Computed values

DFT (PBEsol) run on YbRu2Ge2 (I4/mmm), Fe incorporated on the Ru sublattice (FeRu), 1 in 10 (remark: doubtful) finished: DOS within ~0.4 eV of EF = 3.089 states/eV per atom, total magnetization of the cell = 2.224 μB
r2SCAN meta-GGA run on hexagonal MnCoGe finished: DOS within ~0.4 eV of EF = 0.461 states/eV per atom, spin polarisation near the Fermi level = -9.56 %, highest spin moment of any atom = 3.656 μB [experiment: ordered moment = 2.4 μB (hexagonal Ni2In-type, for Mn, NMR)]
HSE06 hybrid DFT run on HfPd3Al2 (P-3m1), In substituting for Pd (next to 7 Al, 1 Hf and 6 Pd), 1 in 18 finished: DOS within ~0.4 eV of EF = 0.377 states/eV per atom
HSE06 hybrid DFT run on Y2Au2Sn (P42/mnm), neutral Y vacancy defect (VY) (site 2 of 2), 40-atom cell (remark: doubtful: a label or description may not fit the structure that was computed) finished: DOS within ~0.4 eV of EF = 0.405 states/eV per atom
r2SCAN meta-GGA run on 4H-NbSe2 (P-6m2), Zn substituting for Nb (site 1 of 3), 25% Zn finished: DOS within ~0.4 eV of EF = 0.620 states/eV per atom
DFT (PBEsol) run on Mn2FePd3Ni6 (Amm2) finished: DOS within ~0.4 eV of EF = 0.901 states/eV per atom, spin polarisation near the Fermi level = -11.00 %, highest spin moment of any atom = 3.521 μB
MS1 run on Sn2Pt3S2Se8 (P3m1), neutral Se interstitial (Se_i), 45-atom cell finished: DOS within ~0.4 eV of EF = 0.126 states/eV per atom
r2SCAN meta-GGA run on SnGe5 (P-4m2) finished: DOS within ~0.4 eV of EF = 0.050 states/eV per atom
r2SCAN-L run on L12 VCo3 finished: DOS within ~0.4 eV of EF = 0.939 states/eV per atom
optPBE-vdW run on Ta2Ni2GeSi (Pmc21), Al substituting for Si, 1 in 4 finished: DOS within ~0.4 eV of EF = 0.581 states/eV per atom
optB88-vdW run on Ta3Pd (Pm-3n) finished: DOS within ~0.4 eV of EF = 1.017 states/eV per atom
MVS run on Pt2CuAl (P4/mmm), Ga substituting for Cu, 1 in 8 finished: DOS within ~0.4 eV of EF = 0.213 states/eV per atom
r2SCAN meta-GGA run on Cu3Au-type MnNi3, Pd incorporated on the Mn sublattice (PdMn), 1 in 8 finished: DOS within ~0.4 eV of EF = 0.704 states/eV per atom, spin polarisation near the Fermi level = -45.61 %, total magnetization of the cell = 42.26 μB, highest spin moment of any atom = 3.666 μB
HSE06 hybrid DFT run on AuTlSb (Pna21), neutral Au vacancy defect (VAu) (site 2 of 2), 24-atom cell finished: DOS within ~0.4 eV of EF = 0.290 states/eV per atom
DFT-LDA run on TaMo3Se7Te (P3m1) finished: DOS within ~0.4 eV of EF = 0.237 states/eV per atom
HSE06 hybrid DFT run on Y8CP3S4 (R-3m), neutral S vacancy defect (VS) (site 1 of 2), 32-atom cell finished: DOS within ~0.4 eV of EF = 0.286 states/eV per atom
r2SCAN+SOC run on CaIrO3 (P6322) finished: DOS within ~0.4 eV of EF = 0.351 states/eV per atom
DFT (PBEsol) run on TiFe2Ga (Fm-3m), neutral Ga-on-Ti antisite, 32-atom cell finished: DOS within ~0.4 eV of EF = 0.907 states/eV per atom, spin polarisation near the Fermi level = -47.09 %, highest spin moment of any atom = 0.868 μB
DFT (PBEsol) run on Ag6Al (R-3) finished: DOS within ~0.4 eV of EF = 0.277 states/eV per atom
DFT (PBEsol) run on TiNbMo2Al12 (I4/mmm) finished: DOS within ~0.4 eV of EF = 0.385 states/eV per atom
DFT (PBEsol) run on TaFe2Sn (Fm-3m), Sb substituting for Sn, 1 in 8 (remark: not the ground state) finished: DOS within ~0.4 eV of EF = 0.673 states/eV per atom, spin polarisation near the Fermi level = 59.48 %, total magnetization of the cell = 9.066 μB, highest spin moment of any atom = 0.869 μB
optB88-vdW run on RhCo7 (P-6m2), Ir incorporated on the Co sublattice (IrCo) (site 1 of 3), 1 in 21 finished: DOS within ~0.4 eV of EF = 1.267 states/eV per atom, spin polarisation near the Fermi level = -13.09 %, total magnetization of the cell = 32.68 μB, highest spin moment of any atom = 1.634 μB
HSE06 hybrid DFT run on Fe2Pd4Se3S (Cm) finished: DOS within ~0.4 eV of EF = 0.262 states/eV per atom
DFT-LDA run on Ca2IrAgC (P4/mmm), Pt incorporated on the Ag sublattice (PtAg), 1 in 6 finished: DOS within ~0.4 eV of EF = 0.364 states/eV per atom
DFT (PBEsol) run on Ca3Ru4Ga4 (I-43m), neutral Ca vacancy defect (VCa), 33-atom cell finished: DOS within ~0.4 eV of EF = 0.727 states/eV per atom
DFT-LDA run on NiCu2In (P4/mmm), Sn incorporated on the In sublattice (SnIn), 1 in 8 finished: DOS within ~0.4 eV of EF = 0.454 states/eV per atom
vdW-DF run on Sc6Ag5Cu (Immm) finished: DOS within ~0.4 eV of EF = 1.000 states/eV per atom
HSE06 hybrid DFT run on MgScPt (P31m), Au incorporated on the Pt sublattice (AuPt) (next to 6 Mg and 3 Sc), 1 in 18 finished: DOS within ~0.4 eV of EF = 0.569 states/eV per atom
MS-PBEl run on palladosilicide (palladium silicide) finished: DOS within ~0.4 eV of EF = 0.212 states/eV per atom
r2SCAN meta-GGA run on LuY2FeCo8 (R3m) finished: DOS within ~0.4 eV of EF = 0.824 states/eV per atom, spin polarisation near the Fermi level = -54.24 %, highest spin moment of any atom = 2.839 μB, LuY2Fe9–LuY2Co9 mixing energy (R-3m endmembers as reference) = -25.86 meV per atom
DFT-LDA run on Ti4MoC4N (R-3m) finished: DOS within ~0.4 eV of EF = 0.339 states/eV per atom
r2SCAN meta-GGA run on Sr2Pt4NiSi3 (P-4m2), Ga incorporated on the Si sublattice (GaSi) (5-fold site), 1 in 12 finished: DOS within ~0.4 eV of EF = 0.640 states/eV per atom